DFT results

1. Sr2V3O8 in C2/m: r2SCAN+U and HSE06 static relative permittivity 21.5
2. Ba2CrO5 in C2/m: DFT (r2SCAN) static relative permittivity 11.9
3. Na2SnF6 (sodium hexafluorostannate) in #136: DFT (r2SCAN) static relative permittivity 4.4
4. Sr2GaAlS5 in #36: DFT (r2SCAN) static relative permittivity 14.1
5. BaNiF5 in P212121: r2SCAN+U and HSE06 static relative permittivity 7.9
6. Na2SrP4O12 in #125: DFT (r2SCAN) static relative permittivity 6.7
7. BaY2Te4 in Pnma: r2SCAN and r2SCAN+rVV10 static relative permittivity 14.9
8. YF3 (yttrium fluoride) in #176: DFT (r2SCAN) static relative permittivity 7.2; vs measured: YF3 (Pnma): static permittivity 8.573 (along a, 295 K, polarized infrared reflectance)
9. SrPdF5 in #15: r2SCAN and HSE06 static relative permittivity 5.5
10. KInBr3 in #147: r2SCAN and r2SCAN+rVV10 static relative permittivity 7.2
11. Mg3V4(PO4)6 in #2: r2SCAN+U and HSE06 static relative permittivity 8.2
12. Ca11Al14O32 in #5: DFT (r2SCAN) static relative permittivity 6.1
13. SrLaFeO4 in #107: r2SCAN+U and HSE06 static relative permittivity 37.3
14. EuBO3 in P-1: PBEsol+U static relative permittivity 12.7
15. TlVO2(SO4)·3H2O in #4: DFT (r2SCAN) static relative permittivity 8.6
16. ZrW2O8 (zirconium tungstate) in #164: r2SCAN and r2SCAN+rVV10 static relative permittivity 10.3
17. RbOH (rubidium hydroxide) in #36: DFT (r2SCAN) static relative permittivity 8.6
18. La2Mn2O7 in #227: r2SCAN+U and HSE06 static relative permittivity 23.7
19. GaPSeS3 in #1: DFT (r2SCAN) static relative permittivity 8.2
20. PtSe2 (platinum diselenide) in #166: r2SCAN and r2SCAN+rVV10 static relative permittivity 15.1
21. CrSnGeO6 in #102: r2SCAN+U and HSE06 static relative permittivity 24.3
22. Zr2Se3S3 in #6: r2SCAN and r2SCAN+rVV10 static relative permittivity 10.9
23. CuV3O8 in #2: PBEsol+U static relative permittivity 18.1
24. Ba3MnSn2O9 in #164: r2SCAN+U and HSE06 static relative permittivity 22.2